Cd2Zr3O (P4_132)
functional: r²SCAN
remark: the magnetic order is undecided
largest local moment: 0.09 Bohr magnetons
volume magnetization μ0M: 0.07 T
magnitude of the spin polarisation P at the Fermi energy: 8 %
FM stabilisation energy against the most favourable competing order: 4 meV per magnetic atom

Zn3Ti3N (Fd-3m)
functional: r²SCAN
remark: the magnetic order is undecided
largest local moment: 0.19 Bohr magnetons
volume magnetization μ0M: 0.00 T
magnitude of the spin polarisation P at the Fermi energy: 0.00 %
FM stabilisation energy against the most favourable competing order: -1 meV per magnetic atom

GaCoFe14 (Cmmm)
functional: r²SCAN
largest local moment: 2.83 Bohr magnetons
volume magnetization μ0M: 2.38 T
magnitude of the spin polarisation P at the Fermi energy: 35 %
FM stabilisation energy against the most favourable competing order: 99 meV per magnetic atom

Ga3Pd2Ce (P6/mmm)
functional: r²SCAN
remark: the magnetic order is undecided
largest local moment: 0.90 Bohr magnetons
volume magnetization μ0M: 0.00 T
magnitude of the spin polarisation P at the Fermi energy: 0.00 %
FM stabilisation energy against the most favourable competing order: -2 meV per magnetic atom

NaCeMo2O8 (I-4)
functional: r²SCAN+U
remark: the magnetic order is undecided
largest local moment: 0.95 Bohr magnetons
volume magnetization μ0M: 0.07 T
FM stabilisation energy against the most favourable competing order: 0.0 meV per magnetic atom

Co8Fe (I4/mmm)
functional: r²SCAN
largest local moment: 2.93 Bohr magnetons
volume magnetization μ0M: 2.07 T
magnitude of the spin polarisation P at the Fermi energy: 59 %
FM stabilisation energy against the most favourable competing order: 175 meV per magnetic atom

Mn3Si (Fm-3m)
functional: r²SCAN
largest local moment: 3.08 Bohr magnetons
volume magnetization μ0M: 0.26 T
magnitude of the spin polarisation P at the Fermi energy: 100 %
FM stabilisation energy against the most favourable competing order: -124 meV per magnetic atom
measured: ordered moment 0.2 μB (Heusler type, for Mn, Mn II site, approximate)

VFeCo4Ga2 (P4/mmm)
functional: r²SCAN
largest local moment: 3.09 Bohr magnetons
volume magnetization μ0M: 0.00 T
magnitude of the spin polarisation P at the Fermi energy: 0.00 %
FM stabilisation energy against the most favourable competing order: -14 meV per magnetic atom

Co3Ta2Ge (P6_3/mmc)
functional: r²SCAN
largest local moment: 1.05 Bohr magnetons
volume magnetization μ0M: 0.00 T
magnitude of the spin polarisation P at the Fermi energy: 0.00 %
FM stabilisation energy against the most favourable competing order: -7 meV per magnetic atom

MnCd2S3 (Cm)
functional: r²SCAN
largest local moment: 4.22 Bohr magnetons
volume magnetization μ0M: 0.00 T
FM stabilisation energy against the most favourable competing order: -63 meV per magnetic atom

FeBaTeO6 (C2)
functional: r²SCAN
largest local moment: 3.12 Bohr magnetons
volume magnetization μ0M: 0.00 T
FM stabilisation energy against the most favourable competing order: -2 meV per magnetic atom

IrU2C2 (I4/mmm)
functional: r²SCAN
largest local moment: 1.15 Bohr magnetons
volume magnetization μ0M: 0.40 T
magnitude of the spin polarisation P at the Fermi energy: 64 %
FM stabilisation energy against the most favourable competing order: 25 meV per magnetic atom

KV3O7 (Pmmn)
functional: r²SCAN
remark: the magnetic order is undecided
largest local moment: 0.63 Bohr magnetons
FM stabilisation energy against the most favourable competing order: 0.0 meV per magnetic atom

AlFeO3 (R-3)
functional: r²SCAN
largest local moment: 3.86 Bohr magnetons
volume magnetization μ0M: 0.00 T
FM stabilisation energy against the most favourable competing order: -21 meV per magnetic atom
measured: AlFeO3 (orthorhombic, Pna21): saturation moment per atom 0.08 μB (powder, approximate, spontaneous magnetization per Fe)

WMn3O6 (R-3)
functional: r²SCAN+U
remark: the magnetic order is undecided
largest local moment: 4.14 Bohr magnetons
volume magnetization μ0M: 0.49 T
FM stabilisation energy against the most favourable competing order: -13 meV per magnetic atom
measured: WMn3O6 (Ni3TeO6-type, R3): ordered moment 4.2 μB (for Mn, 5 K, neutron powder diffraction)

CoSm2BaO5 (Imm2)
functional: r²SCAN+U
remark: 4f moments left out
largest local moment: 2.46 Bohr magnetons
volume magnetization μ0M: 0.00 T
FM stabilisation energy against the most favourable competing order: -53 meV per magnetic atom

Fe7Ge4 (Cmcm)
functional: r²SCAN
remark: the magnetic order is undecided
largest local moment: 2.80 Bohr magnetons
volume magnetization μ0M: 1.03 T
magnitude of the spin polarisation P at the Fermi energy: 60 %
FM stabilisation energy against the most favourable competing order: -1 meV per magnetic atom

Gd4Te7 (P-4m2)
functional: r²SCAN+rVV10
remark: the magnetic order is undecided
largest local moment: 7.06 Bohr magnetons
volume magnetization μ0M: 0.00 T
magnitude of the spin polarisation P at the Fermi energy: 0.00 %
FM stabilisation energy against the most favourable competing order: -1 meV per magnetic atom

Sc2CdN (Cmcm)
functional: r²SCAN
remark: the magnetic order is undecided
largest local moment: 0.04 Bohr magnetons
volume magnetization μ0M: 0.02 T
magnitude of the spin polarisation P at the Fermi energy: 15 %
FM stabilisation energy against the most favourable competing order: 0.0 meV per magnetic atom

MoVO5 (P4/n)
functional: r²SCAN+U+rVV10
largest local moment: 0.67 Bohr magnetons
volume magnetization μ0M: 0.00 T
FM stabilisation energy against the most favourable competing order: -8 meV per magnetic atom
measured: ordered moment 0.41 μB (for V, 2 K, neutron powder diffraction)

ZnFe9Ge2 (I4/mmm)
functional: r²SCAN
largest local moment: 2.71 Bohr magnetons
volume magnetization μ0M: 1.84 T
magnitude of the spin polarisation P at the Fermi energy: 26 %
FM stabilisation energy against the most favourable competing order: 72 meV per magnetic atom

LaCoSb2 (P4/nmm)
functional: GGA-PBEsol
remark: the magnetic order is undecided
largest local moment: 0.81 Bohr magnetons
volume magnetization μ0M: 0.00 T
magnitude of the spin polarisation P at the Fermi energy: 0.00 %
FM stabilisation energy against the most favourable competing order: -1 meV per magnetic atom

SnFeAg2Te4 (I-42m)
functional: r²SCAN
largest local moment: 3.32 Bohr magnetons
volume magnetization μ0M: 0.00 T
FM stabilisation energy against the most favourable competing order: -26 meV per magnetic atom

AgPd3 (Cmmm)
functional: r²SCAN
remark: the magnetic order is undecided
largest local moment: 0.21 Bohr magnetons
volume magnetization μ0M: 0.09 T
magnitude of the spin polarisation P at the Fermi energy: 18 %
FM stabilisation energy against the most favourable competing order: 1 meV per magnetic atom

InFe3Si2 (P6/mmm)
functional: r²SCAN
largest local moment: 2.09 Bohr magnetons
volume magnetization μ0M: 0.00 T
magnitude of the spin polarisation P at the Fermi energy: 0.00 %
FM stabilisation energy against the most favourable competing order: -62 meV per magnetic atom

LiGdSb2 (P4/nmm)
functional: r²SCAN
largest local moment: 7.10 Bohr magnetons
volume magnetization μ0M: 0.00 T
magnitude of the spin polarisation P at the Fermi energy: 0.00 %
FM stabilisation energy against the most favourable competing order: -7 meV per magnetic atom

D8m Cr5Si3
functional: r²SCAN
largest local moment: 2.34 Bohr magnetons
volume magnetization μ0M: 0.00 T
magnitude of the spin polarisation P at the Fermi energy: 0.00 %
FM stabilisation energy against the most favourable competing order: -91 meV per magnetic atom

hcp Co (P63/mmc)
functional: r²SCAN
largest local moment: 1.89 Bohr magnetons
volume magnetization μ0M: 1.92 T
magnitude of the spin polarisation P at the Fermi energy: 68 %
FM stabilisation energy against the most favourable competing order: 140 meV per magnetic atom
measured: ordered moment 1.71 μB (powder, for Co), saturation magnetisation 1.79 T (hcp, 293 K)

FeCa2SbO6 (P2_1/m)
functional: r²SCAN
largest local moment: 3.85 Bohr magnetons
volume magnetization μ0M: 0.00 T
FM stabilisation energy against the most favourable competing order: -134 meV per magnetic atom

VBi2O5 (Ama2)
functional: r²SCAN+U
remark: the magnetic order is undecided
largest local moment: 0.74 Bohr magnetons
volume magnetization μ0M: 0.10 T

EuPb2I6 (P-31m)
functional: r²SCAN+rVV10
remark: the magnetic order is undecided
largest local moment: 6.92 Bohr magnetons
volume magnetization μ0M: 0.21 T
FM stabilisation energy against the most favourable competing order: 0.0 meV per magnetic atom

Re2V13 (P-1)
functional: r²SCAN
remark: the magnetic order is undecided
largest local moment: 0.37 Bohr magnetons
volume magnetization μ0M: 0.06 T
magnitude of the spin polarisation P at the Fermi energy: 5 %
FM stabilisation energy against the most favourable competing order: 1 meV per magnetic atom